First-principles data

crystal, space group, system, theory, remark, result, experiment
InSbTe₃, C2/m, "two-dimensional (2D) nanosheet, 2 layers", PBE+D3(BJ), -, mean distance to the nearest neighbour 2.966 Å; height between the outermost atoms 17.18 Å; mean spacing of the layers 9.950 Å, -
A-type lanthanum sesquioxide, -, "(112̄0) slab, 9.8 Å film", DFT (LDA), doubtful: it includes the strain energy of another functional's geometry, surface energy 1.25 J/m2, -
half-Heusler LiMgP, F4̄3m, "As substitutional on P (AsP), 1 in 16", DFT-r2SCAN, -, theoretical widest gap near the Fermi level 1.845 eV; theoretical gap between filled and empty levels 1.845 eV, undoped LiMgP (F-43m): band gap 2.43 eV (optical)
Mg₄ZnO₅, R3̄m, "neutral Zn vacancy (VZn), 40-atom cell", DFT-PBEsol, doubtful, net spin moment of the cell 1.998 μB, -
LaNiSi, I41md, "neutral La interstitial, 30-atom cell, from the pure elements", DFT-r2SCAN, doubtful: it includes the strain energy of another functional's geometry, defect formation energy 2.32 eV, -
TiZrN₂, P4/mmm, "(110) slab, 6.6 Å film", DFT-PBEsol, -, surface energy 1.47 J/m2, -
rock-salt lead monotelluride, -, -, mBJ, -, theoretical widest gap near the Fermi level 1.109 eV; theoretical gap between filled and empty levels 1.109 eV, "band gap 0.29 eV (NaCl type, at L)"
Ta₂Mo₂C₃, Cm, -, DFT-r2SCAN, -, density of states within about 0.4 eV of the Fermi level 0.476 states/eV per atom, -
RuRhO₄, P2₁/c, -, MACE-MPA-0 (machine-learned potential), -, volume 11.0 Å³/atom, -
Pd₃Ni₄Ge₄Si, Fmm2, "Co substitutional on Pd (CoPd) (site 1 of 2), 1 in 6", DFT-PBEsol, -, substitution energy 0.98 eV, -
In₂Sc₅N₇, C2/m, -, DFT-PBE, -, mean electron mass 0.46 m_e, -
LiNbO2, P63/mmc, "(11-20) surface, 4.3 Å film", DFT-r2SCAN, -, surface energy 2.37 J/m2, -
MgCd2ZnTe4, Cm, "(010) surface, 9.2 Å film", DFT-PBE, -, theoretical smallest direct gap 1.690 eV, -
InGa4AlN6, P3m1, -, DFT-PBEsol, -, shear modulus (Hill average) 94.74 GPa; Young's modulus (Hill average) 241.3 GPa; elastic constant C11 312.9 GPa; elastic constant C12 118.4 GPa, -
ScAl₃N₄, Cm, "(010) slab, 4.8 Å film", DFT-PBEsol, -, surface energy 2.01 J/m2, -
Hf₃Ti₃N₄, R32, "neutral N self-interstitial (Nᵢ), 40-atom cell", DFT-PBEsol, -, largest shift of a host atom 0.160 Å, -
In₄Se₃S, Cm, "two-dimensional (2D) nanosheet, 1 layer", HSE06@PBE, doubtful, ionization energy 6.61 eV, -
Ge₃C, R3m, "neutral C vacancy (VC), 28-atom cell, Ge-rich", MACE-MPA-0 (machine-learned potential), -, defect formation energy 0.08 eV, -
Mg2In3AlO8, R-3m, -, DFT-PBEsol, -, energy of formation -2.21 eV/atom, -
InOBr, Pmmn, "S substituting for Br, 25% S", PBE+D3(BJ), -, theoretical widest gap near the Fermi level 1.373 eV; theoretical gap between filled and empty levels 0.141 eV, -
WMoSe₄, P6̄m2, "neutral Se vacancy (VSe) (next to 3 Mo), 24-atom cell, from the pure elements", DFT (LDA), doubtful: it includes the strain energy of another functional's geometry, defect formation energy 3.20 eV, -
Bi₃SbTe₆, Pm, "two-dimensional (2D) nanosheet, 2 layers", r²SCAN+D3(BJ), -, theoretical smallest direct gap 0.806 eV, -
Li₄Cd₂SnGeS₈, Pm, -, PET-OMAD-S (machine-learned potential), -, bulk modulus 39 GPa, -
monoclinic zirconium(IV) oxide, P2₁/c, "(010) slab, 10.4 Å film", HSE06@PBE, -, ionization energy 4.81 eV, -
Na3MnCPO7, P21/m, -, DFT-r2SCAN, -, largest spin moment on one atom 4.560 μB, -
yttrium orthoniobate, P2/c, -, BLYP, -, hole mass (harmonic mean over directions) 1.827 m_e, -
Pb2SnSe2Te, I4/mmm, "(110) surface, 12.2 Å film", DFT-HSE06, "doubtful: the step to a band edge, which was taken from another method's bands, may not hold here", electron affinity 3.40 eV, -
SnSiO₄, Pmn2₁, -, PBE+U, -, volume 10.2 Å³/atom, -
Ag₂GeS₃, Cmc2₁, "(010) slab, 3.5 Å film", DFT-PBE, -, theoretical band gap 1.53 eV, bulk Ag2GeS3 (Cmc21): band gap 1.98 eV (optical absorption edge)
Sr₂TiSnO₆, I4/m, "(100) slab, 8.5 Å film", DFT-PBE, -, electron affinity 3.67 eV, -
cadmium monosulfide, R3m, "N substitutional on S (NS) (site 3 of 7), 14.3% N", rSCAN, -, net spin moment of the cell 1 μB; largest spin moment on one atom 0.619 μB, -
fcc copper, -, -, r²SCAN+rVV10, -, density of states within about 0.2 eV of the Fermi level 0.285 states/eV per atom; mean Fermi velocity 11.39 10⁵ m/s, -